We ran r²SCANh on MgZnO2 (R-3m) and found that its calculated band-gap energy is 4.30 eV. In the lab, Mg0.5Zn0.5O (alloy) shows a band gap of 4.5 eV (film).

When rock-salt BaO (Fm-3m) (at 2 GPa) is calculated with GW (G0W0 from PBE), the calculated band-gap energy is 3.21 eV. As measured, BaO (rocksalt, Fm-3m) at ambient pressure has a band gap of 4.0 eV.

When layered LiNiO2 (-1.6% (0001) biaxial strain) is calculated with DFT-PBEsol, the calculated band-gap energy is 0.00 eV. Experimentally, unstrained LiNiO2 (R-3m) has a band gap of 0.4 eV (powder).

When greenockite (CdS) (+2% (10-10) biaxial strain) is calculated with DFT (r2SCAN), the calculated band-gap energy is 1.37 eV. Experiment gives unstrained CdS (wurtzite, P63mc) a band gap of 2.42 eV (at Γ).

We ran DFT-PBE on Na2Bi2S3Se (Imm2) (+0.8% axial strain in the [001] direction) (remark: doubtful: the k-points may have missed a band edge, or a crossing of bands) and found that its calculated band-gap energy is 0.80 eV.

We ran DFT-PBEsol on cubic BaSnO3 (Pm-3m) (remark: doubtful: the gap is so narrow that the bands may be crossed or inverted) and found that its calculated band-gap energy is 0.09 eV. As measured, it has a band gap of 3.0 eV (perovskite, approximate).

We ran DFT-PBEsol on W2MoReTe8 (Pm) and found that its calculated band-gap energy is 0.00 eV.

We ran DFT-PBE on K5AuCS (R3m) and found that its calculated band-gap energy is 0.00 eV.

We ran PW91 on W4NbC5 (I4/mmm) and found that its calculated band-gap energy is 0.00 eV.

We ran DFT (LDA) on SnGe3Te4 (Cm) and found that its calculated band-gap energy is 0.47 eV.

When HfTiSi2O8 (I-4m2) is calculated with r²SCAN0, the calculated band-gap energy is 5.12 eV.

We ran HSE06@PBE on MgCdSn2O6 (R3) (applied [11-20]–[0001] shear of +1.8%) and found that its calculated band-gap energy is 3.11 eV.